First-principles data

| Crystal | Space group | Case | Method | Calculated band gap [eV] | experimental value |
|---|---|---|---|---|---|
| tetragonal strontium titanium oxide | - | (001) plane strained biaxially by -2% | GLLB-SC | 4.08 | unstrained SrTiO3 (perovskite, I4/mcm): band gap 3.22 eV (single crystal, 8 K, photoluminescence) |
| Hf<sub>3</sub>Si<sub>3</sub>N<sub>8</sub> | C2 | 10 GPa | r²SCAN | 2.11 | - |
| boron nitride | P6<sub>3</sub>/mmc | (0001) plane strained biaxially by +1.2% | r²SCAN | 4.11 | unstrained BN (h-BN, P63/mmc): band gap 6.1 eV |
| zinc-blende InP | F-43m | - | vdW-DF2 | 0.00 | band gap 1.35 eV (cubic (-43m)) |
| Sn<sub>3</sub>SeTe<sub>2</sub> | I4/mmm | under +1.8% shear between [001] and [100] | PBE | 0.00 | - |
| Ga2Al2SnO8 | C2/m | - | HSE06 | 4.84 | - |
| Ba2TiSnO6 | P4/mmm | - | HSE06 | 3.28 | - |
| IrMo | P-3m1 | - | RPBE | 0.00 | IrMo (Pmma): band gap 0 eV (a metal, no gap) |
| CdScGaC2 | P-4m2 | - | r²SCAN | 0.00 | - |
| Zn<sub>2</sub>HgS<sub>3</sub> | P3m1 | (0001) plane strained biaxially by -1% | PBEsol | 0.32 | - |
| Mg4Zn3O7 | C2/m | C2/m order with 52% unlike pairs | HSE06@PBE | 4.20 | - |
| tin monophosphide | P-6m2 | - | PBE+D3(BJ) | 0.00 | - |